Within r2SCAN, scandium monoselenide (ScSe) in P6₃/mmc is found to have a worst-axis resistivity scaling figure of merit ρ0 × λ of 58.5 ×10⁻¹⁶ Ω m².

Within r2SCAN, K2TaH7 in C2/c is found to have a Ta quadrupolar coupling constant CQ (absolute value) of 2579 MHz and a max. NQR freq. (Ta) of 549 MHz.

Within r2SCAN, Sr3Ni7B2 in R-3m is found to have an abs. cross section per particle volume (small sphere in water, 400–700 nm) of 22 μm²/μm³ and an abs. cross section per particle volume (small sphere in water, 700–1350 nm) of 5.4 μm²/μm³.

rubidium tetrafluoroaurate(III) (RbAuF₄) in I4/mcm was studied in r2SCAN, where its 4p-projected electron count per Rb site in the occupied bands equals 6.0, its band center ε_4p − E_VBM of occupied Rb states equals -7.30 eV, its 5d-projected electron count per Au site in the occupied bands equals 8.6, its band center ε_5d − E_VBM of occupied Au states equals -2.61 eV, its 2p-projected electron count per F site in the occupied bands equals 5.6 and its band center ε_2p − E_VBM of occupied F states equals -2.54 eV.

the francium ruthenium oxide FrRu₂O₈ in R3̄m was studied in r2SCAN, where its plasma energy equals 0.74 eV, its rms Fermi velocity ⟨v_F²⟩^(1/2) equals 0.77 ×10⁵ m/s, its ρ·λ equals 74.3 ×10⁻¹⁶ Ω m², its minimum plasma energy ħω_p equals 0.71 eV, its maximum plasma frequency equals 0.80 eV and its product of resistivity and electron mean free path along the most favourable axis equals 61.7 ×10⁻¹⁶ Ω m².

Within r2SCAN, RbAcW2O8 in C2/m is found to have an effective mass of holes at 10° to the bc-plane normal of 2.1 m0, a mh at 10° to [001] of 34 m0 and a b-axis hole effective mass of 35 m0.

Within r2SCAN, Ca3Au7Ga4 in C2/m is found to have a CIE L* of 83, a CIELAB red-green coordinate a* of 2, a b* value of 1 and a metric chroma C*ab of 2.

Within r2SCAN + spin-orbit coupling, the strontium bismuth neptunium oxide SrBiNpO₆ in P3̄1c is found to have a spin-orbit-induced spin splitting in the valence band of 0.00 meV, a VB spin-splitting coefficient α of 0.00 eV Å, a CB spin splitting of 0.00 meV and a spin-splitting coefficient α for conduction electrons of 0.00 eV Å.

Within r2SCAN+rVV10, In1 P1 S3 Se1 in P1 is found to have a Pugh ratio (K/G) of 1.85, a vl of 3.52 km/s, a transverse sound velocity of 1.97 km/s, an average speed of sound of 2.19 km/s, a TD of 223 K and a minimum lattice contribution to the thermal conductivity of 0.49 W/mK.

the strontium nickel palladium antimonide SrNiPdSb₂ in P4/nmm was studied in r2SCAN, where its EFG Vzz (Sr) equals 1.61 ×10²¹ V/m², its ηQ(Sr) equals 0.00, its Sr quadrupolar coupling constant CQ (absolute value) equals 11.9 MHz, its max. NQR freq. (Sr) equals 1.98 MHz, its EFG Vzz (Ni) equals -0.97 ×10²¹ V/m² and its ηQ(Ni) equals 0.00.

Within r2SCAN, the molybdenum manganese silicide Mo₃Mn₈Si₈ in Pnma is found to have a shortest Mn–Si distance of 2.36 Å, a shortest Mn–Mn distance of 2.41 Å and a shortest Mo–Si distance of 2.48 Å.

Within HSE06, Bi3 Mg2 O14 Sb3 in R3̄m is found to have a calculated Eg^dir of 4.18 eV, a calculated SOC-corrected band gap of 3.51 eV and a calculated lowest direct energy gap with spin–orbit effects of 3.64 eV.

Within HSE06, the lanthanum rhodium bromide La₇RhBr₁₂ in R3̄ is found to have a calculated energy gap of 0.00 eV.

Hf₃Zr₃MnBi₂ intermetallic in P6̄2m was studied in r2SCAN, where its mean Hf Bader volume equals 20.2 Å3, its mean Zr Bader volume equals 17.8 Å3, its mean Mn Bader volume equals 21.8 Å3 and its mean Bi Bader volume equals 32.0 Å3.

MgAg₄Ga₂ intermetallic in I4/mmm was studied in r2SCAN, where its shortest Ga–Ga distance equals 2.65 Å, its shortest Ag–Ag distance equals 2.77 Å and its shortest Mg–Ag distance equals 2.89 Å.

In the lab, Re3Se4Cl (P-1) shows a band gap of 1.58 eV (scanning tunnelling spectroscopy). Within r2SCAN + spin-orbit coupling, Re3Se4Cl in P-1 is found to have a r2SCAN band gap with spin-orbit coupling of 1.22 eV.